Simulation summary

A 2D slab of SSe3W2 (space group Cm, no. 8) (2-layer slab) was studied in rev-vdW-DF2 (remark: doubtful), where its ionization potential equals 5.3 eV. Within PBEsol+U, a (100) slab of sodium lanthanum titanate (space group I-42m, no. 121) (10.9-Å-thick slab) is found to have an ionization potential of 6.2 eV. A (11-20) slab of Ge3SiSn2 (space group P3m1, no. 156) (6.3 Å thick hydrogen-passivated film) was studied in DFT (r2SCAN), where its ionization potential equals 4.8 eV. Within DFT (PBE), a 2D slab of Br3Ge2I is found to have an ionization potential of 6.1 eV. A (10-10)-cut slab of gallium mononitride (~14 Å thick, outermost Ga replaced by In) was studied in DFT (PBEsol), where its ionization potential equals 4.8 eV. Within DFT (PBE), a sheet of ZnTiO2Cl2 (remark: doubtful) is found to have an ionization potential of 7.5 eV. Within DFT (PBEsol), a 2D slab of CaI6Mg2 is found to have an ionization potential of 6.4 eV. Within DFT (PBE), a 2D slab of HfS4Sn is found to have an ionization potential of 6.9 eV. Within DFT (PBE), a neutral vacancy on the fluorine sublattice (V_{F}) (site 4 of 4) in a sheet of BaF8PbSn2 (24-site supercell) (remark: doubtful) is found to have an ionization potential of 3.4 eV. Within r²SCAN+rVV10, a 2D slab of 3R-tungsten(IV) sulfide (4-layer slab) (remark: doubtful) is found to have an ionization potential of 5.1 eV. As measured, WS2 (R3m) has an ionisation energy of 5.74 eV (film, 1 layer). Within DFT (PBEsol), the (11-20) surface of Cd4S3Te (space group R-3m) (3.9 Å film) is found to have an ionization potential of 5.2 eV. Within DFT (PBEsol), a (100) slab of S4SeZn5 (space group Imm2, no. 44) (5.7-Å-thick slab) is found to have an ionization potential of 5.9 eV. The (010) surface of Ge2BiSbTe5 (space group Cm) (12.1 Å film) was studied in DFT (PBEsol), where its ionization potential equals 4.6 eV. Within DFT (PBEsol), a 2D slab of GaSSb3Se3Te2 (remark: doubtful) is found to have an ionization potential of 4.9 eV. Within HSE06@PBE, a (0001) slab of As3NSi3 (space group P6_3/m, no. 176) (5.7-Å-thick slab) is found to have an ionization potential of 5.7 eV. Within HSE06@PBE, the (010) surface of orthorhombic ZnGeN2 (space group Pna21) (6.5 Å film) is found to have an ionization potential of 6.9 eV. A (110)-cut slab of S4SnZr (~8 Å thick ({100} of the parent cubic lattice)) was studied in DFT (PBE), where its ionization potential equals 6.2 eV. Within revPBE+D3(BJ), a (110) slab of zinc-blende aluminum monophosphide (space group F-43m, no. 216) (15.6-Å-thick slab) is found to have an ionization potential of 5.6 eV. Within MS2, a (100) slab of AlAsGa4P4 (space group Imm2, no. 44) (7.8-Å-thick slab) is found to have an ionization potential of 5.5 eV. A (0001) slab of ilmenite zinc tin trioxide (4.7-Å-thick slab) was studied in DFT (PBEsol), where its ionization potential equals 6.8 eV. Within HSE06@PBE, a (001) slab of monoclinic AlGaO3 (5.6-Å-thick slab) is found to have an ionization potential of 8.4 eV. A (11-20) slab of Ge3Si (space group R3m, no. 160) (8.0 Å thick hydrogen-passivated film) was studied in DFT (PBEsol), where its ionization potential equals 4.4 eV. The (11-20) surface of CaMg2Bi2 (space group P-3m1) (4.7 Å film) was studied in DFT (PBE), where its ionization potential equals 4.3 eV. A (010) slab of La2MgO6Ti (space group P2_1/c, no. 14) (5.6-Å-thick slab) was studied in DFT (LDA), where its ionization potential equals 5.5 eV. Within DFT (r2SCAN), a (10-10)-cut slab of indium mononitride (~12 Å thick, outermost In replaced by Ga) is found to have an ionization potential of 5.6 eV. Within HSE06@PBE, a (010) slab of Cd2SSe2Zn (space group Cm, no. 8) (4.2-Å-thick slab) is found to have an ionization potential of 6.5 eV. A (11-20)-cut slab of CdHgSe2 (~9 Å thick, outermost Se replaced by Te) was studied in DFT (PBE), where its ionization potential equals 5.4 eV. A 2D slab of indium(II) telluride (space group P6_3/mmc, no. 194) (1 ML) was studied in PBE+D2, where its ionization potential equals 5.5 eV. Within DFT (PBE), the (100) surface of Zn5Se4Te (space group I-4m2) (8.3 Å film) is found to have an ionization potential of 5.4 eV. A (11-20) slab of carborundum (space group P-6m2, no. 187) (6.2-Å-thick slab) was studied in HSE03, where its ionization potential equals 5.5 eV. Experiment gives SiC (phase not stated) an ionisation energy of 6.5 eV (approximate value). A (100) slab of γ-NOTa (6.2-Å-thick slab) was studied in RPBE, where its ionization potential equals 7.3 eV. Within DFT (PBEsol), a 2D slab of AsO4Sb is found to have an ionization potential of 6.7 eV.